arsenic(III) telluride (As2Te3) [C2/m, monoclinic], neutral Te on the As site (TeAs) (next to 1 As and 5 Te), supercell size: 30 atoms; PBE+D3 (remark: doubtful: the k-points may have missed a band edge, or a crossing of bands); calculated widest gap near the Fermi level: 0.243 eV [experiment: undoped As2Te3 (C2/m): band gap = 1.0 eV (298 K)]
GaNi2HfAs(100) surface [I4mm, tetragonal], 7.6 Å slab; GGA-PBE; density of states within about 0.2 eV of the Fermi level: 0.690 states/eV per atom
ZrC, (001) film, about 9 Å thick; revPBE; work function: 3.49 eV
ordered In0.5Sc0.5N(010) surface [Cm, monoclinic], 3.5 Å slab; r2SCAN+D3(BJ)-ATM; calculated band gap: 1.63 eV
Ge4SnC3 [P3m1], neutral C vacancy (site 3 of 3), 32-atom cell; GGA-PBE (remark: doubtful); density of states within about 0.4 eV of the Fermi level: 0.208 states/eV per atom
TaWS3Se [P3m1, trigonal], neutral Se on the Ta site (SeTa), 24-atom simulation cell, with respect to the elemental phases; PBE+D3(BJ); formation energy: 4.91 eV
ditantalum silicide (Ta2Si) [Ibam, orthorhombic], Ge on the Si site (GeSi), doped at 1 in 8, biaxially strained by -1% in the (100) plane; LDA; lattice constant a: 6.032 Å; lattice constant b: 6.171 Å; lattice constant c: 4.959 Å; mean distance from the doped site to its 10 nearest neighbours: 2.600 Å; change in volume per atom: 0.302 %
titanium(IV) oxide-B(001) surface, 6.3 Å slab; PET-OMat-S (machine-learned potential); surface energy: 0.38 J/m² [experiment: TiO2 (rutile, P42/mnm): mean surface energy = 2.2 J/m² (anhydrous surface)]
Ag3Sb [Pmm2], neutral Sb vacancy, 32-atom cell; GGA-PBE; mean outward shift of the defect site's first shell of neighbours: -0.092 Å; largest shift of a host atom: 0.336 Å
SnGe4SeTe4 [Cm, monoclinic], neutral Ge-site vacancy (VGe) (site 4 of 4), supercell size: 30 atoms; rVV10; mean outward shift of the defect site's first shell of neighbours: 0.029 Å; largest shift of a host atom: 0.170 Å
WHfN2(11-20) surface [P-6m2, hexagonal], 8.8 Å slab; r²SCAN (remark: doubtful: it includes the strain energy of another functional's geometry); surface energy: 2.62 J/m²
orthorhombic tridymite (silicon(IV) oxide) [C2221, orthorhombic]; MACE-MPA-0 (machine-learned potential); volume: 15.8 Å³ per atom [experiment: volume = 15.08 Å³/atom (diffraction)]
zinc aluminate spinel; AM05; volume: 9.6 Å³ per atom [experiment: volume = 9.44 Å³/atom (diffraction)]
Pb2GeSi3C6 [P31m, trigonal]; MACE-MPA-0 (machine-learned potential); transverse speed of sound in a polycrystal: 3.524 km/s; elastic Debye temperature: 490.6 K
C14 Al2Hf; GGA-PBEsol; lattice constant a: 5.209 Å; lattice constant c: 8.640 Å [experiment: a = 5.23, c = 8.651 Å (Zn2Mg type)]
4H-SiC [P63mc], (10-10) surface, 8.1 Å film, hydrogen-capped; WC; ionization potential: 5.00 eV
alpha-ThSi2-type strontium disilicide(110) surface, 7.8 Å slab; PBE+D3; work function: 3.40 eV
dimolybdenum nitride (Mo2N) [R-3m, rhombohedral], (11-20) face, 4.3 Å slab; GGA-PBEsol; mean distance to the nearest neighbour: 1.979 Å; distance between the film's outermost nuclei: 3.311 Å; shortest distance between two atoms: 1.942 Å
ZrTaIr2Si2 [Pmn21]; GGA-PBEsol; density of states within about 0.4 eV of the Fermi level: 0.472 states/eV per atom
AlScIn2N4(010) surface [Cm, monoclinic], 8.6 Å slab; GGA-PBE; ionization potential: 4.83 eV
Zn2InAl3O8 [Cm], Au substituting for Zn (site 2 of 2), 1 in 4; MACE-MPA-0 (machine-learned potential); substitution energy: 4.59 eV
Na4BaS2Br2 [P4/mmm]; GGA-PBEsol; calculated widest gap near the Fermi level: 2.061 eV; calculated gap between filled and empty levels: 2.061 eV
ordered TiCl1.5Br1.5 [R3, rhombohedral], nanosheet, 1 monolayer; PBE+D3(BJ); density of states within about 0.2 eV of the Fermi level: 0.744 states/eV per atom; spin polarisation near the Fermi level: 100 %; largest spin moment on one atom: 0.772 μB
MgZnGeSiO6 [R3]; PBE+D3(BJ); formation energy: -2.17 eV per atom
ZnSn5O6 [Pmm2, orthorhombic], nanosheet, 1 monolayer; PBE0@PBE; calculated smallest direct gap: 4.220 eV
B3 zinc monoxide, neutral O-site vacancy (VO), supercell size: 32 atoms; HSE06@PBE; calculated widest gap near the Fermi level: 2.638 eV; calculated gap between filled and empty levels: 2.638 eV [experiment: undoped ZnO (zinc blende, F-43m): band gap = 3.27 eV]
AlInN2 [P4/mmm], (110) surface, 8.8 Å film; revPBE; calculated smallest direct gap: 1.683 eV [experiment: Al0.5In0.5N (alloy, wurtzite, P63mc): optical gap = 2.56 eV (film, sputtered on sapphire, degenerate n-type 10^20-10^21 cm-3, Burstein-Moss shifted)]
AlTi5 [P-62m, hexagonal]; MACE-MPA-0 (machine-learned potential); volume: 16.8 Å³ per atom
HfZrSe2Te2 [Pm], sheet, 3 layers; PBE+D3(BJ) (remark: doubtful: the k-mesh, or the interpolation on it, may be too coarse); density of states within about 0.2 eV of the Fermi level: 0.202 states/eV per atom
In4CuAg, (100)-cut slab, approximately 10 Å thick, with Sn on the outermost In sites; r²SCAN; work function: 4.34 eV
platinum ditelluride (PtTe2) [P-3m1, trigonal], neutral Pt-site vacancy (VPt), supercell size: 27 atoms; GGA-PBE; density of states within about 0.4 eV of the Fermi level: 0.429 states/eV per atom
MgSi(010) surface [P-1, triclinic], 5.8 Å slab; SevenNet-l3i5 (machine-learned potential); surface energy: 0.50 J/m²